Simulation summary

PBE run on α-cristobalite GeO2 in P4_12_12, (001) in-plane biaxial strain of +1% finished: V/N = 15.9 Å³ per atom [experiment: unstrained GeO2 (P42/mnm): volume 9.23 Å³/atom (diffraction)]
PBE run on Au5CoSn2 intermetallic in Pmm2, P = 2.5 GPa finished: V/N = 18.4 Å³ per atom